Within r²SCAN+D4, zircon dysprosium orthovanadate is found to have a bulk modulus B0 of 148 GPa. In experiments on it, the bulk modulus is 140 GPa (from the elastic constants).

β-brass (CuZn) was studied in SCAN, where its bulk modulus B0 equals 137 GPa. When CuZn (Pm-3m) is measured, the bulk modulus is 116.2 GPa (298 K, adiabatic).

zircon-type holmium(III) phosphate was studied in LAK, where its bulk modulus B0 equals 154 GPa. When it is measured, the bulk modulus is 152 GPa (zircon, single crystal, 300 K, high-pressure single-crystal XRD).

rutile FeF2 (P42/mnm) was studied in RPBE, where its bulk modulus B0 equals 81 GPa. In experiments on FeF2 (P42/mnm), the bulk modulus is 100 GPa.

rock-salt NaBr (Fm-3m) was studied in r²SCANh, where its bulk modulus B0 equals 22 GPa. In the lab, it shows a bulk modulus of 20.4 GPa (295 K, average of room-temperature measurements in Landolt-Börnstein).

Within RPBE, rock-salt CaTe (Fm-3m) is found to have a bulk modulus B0 of 34 GPa. Experiment gives it a bulk modulus of 42 GPa (rock-salt).

AlB2-type chromium diboride (P6/mmm, no. 191) was studied in r²SCANh, Reuss's bound, as under hydrostatic pressure, where its bulk modulus B0 equals 211 GPa. Experiment gives it a bulk modulus of 230 GPa (powder, high-pressure X-ray diffraction).

CsCl-type TmCd was studied in r²SCANh, where its bulk modulus B0 equals 67 GPa.